DFT results

HSE06 hybrid DFT predicts that Ba4GeS5 in I4, no. 79 (at 2 GPa) has a calculated band gap of 2.86 eV. HSE06 hybrid DFT predicts that CdNa2GeTe2Se2 in C2, no. 5 (with the lattice vectors of Ag2CdGeTe2Se2) has a calculated band gap of 1.75 eV. HSE06 hybrid DFT predicts that GeS in P3m1, no. 156 (+1% (0001) biaxial strain) has a calculated band gap of 1.03 eV. Experiment gives unstrained GeS (Pnma) a band gap of 1.59 eV (single crystal, room-temperature absorption). GW (G0W0 from r²SCAN) gives magnesium mercury selenide (MgHg2Se3) in Cmc2_1, no. 36 a calculated band gap of 1.06 eV. GW (G0W0 from PBE) predicts that SnPS3 in R-3, no. 148 (uniaxial [11-20] strain of -3%, laterally clamped) has a calculated band gap of 2.08 eV. HISS predicts that scandium copper sulfide (ScCuS2) in R-3m, no. 166 has a calculated band gap of 2.91 eV. In the lab, ScCuS2 (P3m1) shows a band gap of 1.8 eV (optical absorption). LDA+SOC gives intermetallic MgSn in Pm-3m, no. 221 a calculated band gap of 0.00 eV. HSE06 hybrid DFT gives CdCN2 in R-3m, no. 166 a calculated band gap of 3.65 eV.